PbO2 in I4/m, (110) surface, 15.9 Å film
functional: rev-vdW-DF2
IP: 7.88 eV

niobium(V) iodide in P21/c, no. 14, sulfur incorporated on the iodine sublattice (S(I)) (site 2 of 5), 1 in 20
functional: r2SCAN+D3(BJ)+SOC
remark: doubtful: it includes the strain energy of another functional's geometry
substitution energy E_sub: 0.81 eV

SrMgPt2Zn in I-4m2, no. 119
functional: HSE
theoretical electronic band gap: 0.00 eV

W3MoS6Te2 in P-6m2, neutral Te-on-W antisite (next to 6 S), 36-atom cell, from the pure elements
functional: rev-vdW-DF2
ΔE_f: 5.25 eV

AuInSn in P63mc, no. 186
functional: r²SCAN
density of states within about 0.4 eV of the Fermi energy: 0.391 states/eV per atom

ordered Mg0.5Cd0.5O in Pmmn, no. 59, (010) slab, 9.0 Å film
functional: GGA-PBEsol
theoretical E_g (direct): 1.591 eV

B20 PdAl, copper incorporated on the aluminum sublattice (Cu(Al)), 1 in 16
functional: PET-OMat-S (machine-learned potential)
substitution energy E_sub: 1.56 eV

Ni2Cu5Al in Pbam, neutral Al-on-Ni antisite, 32-atom cell
functional: GGA-PBEsol
density of states within about 0.4 eV of the Fermi energy: 0.375 states/eV per atom

A15 Cr3Rh
functional: PBEsol+DMFT
theoretical electronic band gap: 0.00 eV
experiment: band gap = 0 eV (A15, a metal, no gap)

Ca5Mg4Al in P4/mmm, no. 123, (110) slab, 8.2 Å film
functional: LDA
remark: doubtful: it includes the strain energy of another functional's geometry
γ_surf: 0.69 J/m²

Mg3PdIn in C2/m, (001) surface, 8.7 Å film
functional: SCAN+rVV10
remark: doubtful
density of states within about 0.2 eV of the Fermi energy: 0.552 states/eV per atom

stannite-type CZGeS
functional: HSE
theoretical maximum bandgap in the neighbourhood of the Fermi energy: 1.703 eV
theoretical energy gap between occupied and unoccupied states: 1.703 eV
experiment: band gap = 2.25 eV (stannite, 300 K, direct)

orthorhombic MgGeN2 in Pna21
functional: LDA
theoretical maximum bandgap in the neighbourhood of the Fermi energy: 2.853 eV
theoretical energy gap between occupied and unoccupied states: 2.853 eV
experiment: MgGeN2 (Pna21): band gap = 4.28 eV (film, optical transmittance)

RbMnO2 in P-1, neutral O vacancy (site 6 of 6), 24-atom cell, from the pure elements
functional: GGA-PBEsol
remark: not the ground state; doubtful: the run may have ended in a false, metastable or unconverged electronic or spin state
ΔE_f: 4.11 eV

Ba2CuZn7 in P-4m2, no. 115
functional: PET-MAD-S 1.6 (machine-learned potential)
remark: doubtful: it relaxed to a cell whose proportions differ from the given one's by over 8%
bulk modulus K: 45 GPa

AuTlBr4 in C2/m, no. 12, 2D slab, 1 layer
functional: r2SCAN+rVV10
energy of cleavage: 0.22 J/m²

TaRu5Si4 in P4/mmm
functional: HSE
remark: doubtful: it includes the strain energy of another functional's geometry
ΔE_f: -0.78 eV per atom

sodium tetrathiotantalate in I-42m, no. 121, (100) slab, 9.2 Å film
functional: GGA-PBEsol
IP: 5.59 eV

ZrS2Br2 in P-1, sheet, 4 layers
functional: HISS
remark: doubtful: the cell may not be fully relaxed
IP: 7.03 eV

KSrBr3 in Cmcm, (100) surface, 8.8 Å film
functional: GGA-PBEsol
EA: 2.59 eV

Ca3Ag3Ga in P-1, Cd substituting for Ga, 1 in 4
functional: GGA-PBEsol
substitution energy E_sub: 0.32 eV

V6CrMo3Al2 in I4mm, no. 107
functional: r²SCAN
ΔE_f: -0.14 eV per atom

LaY3O6 in Cm, no. 8
functional: GGA-PBEsol
average distance from La to its 7 nearest neighbors: 2.465 Å
average distance from Y to its 7 nearest neighbors: 2.382 Å

Ta9VGe6 in Amm2, no. 38, neutral missing tantalum atom (Va(Ta)) (next to 6 Ge, 7 Ta and 1 V), 32-atom cell
functional: GGA-PBEsol
density of states within about 0.4 eV of the Fermi energy: 0.575 states/eV per atom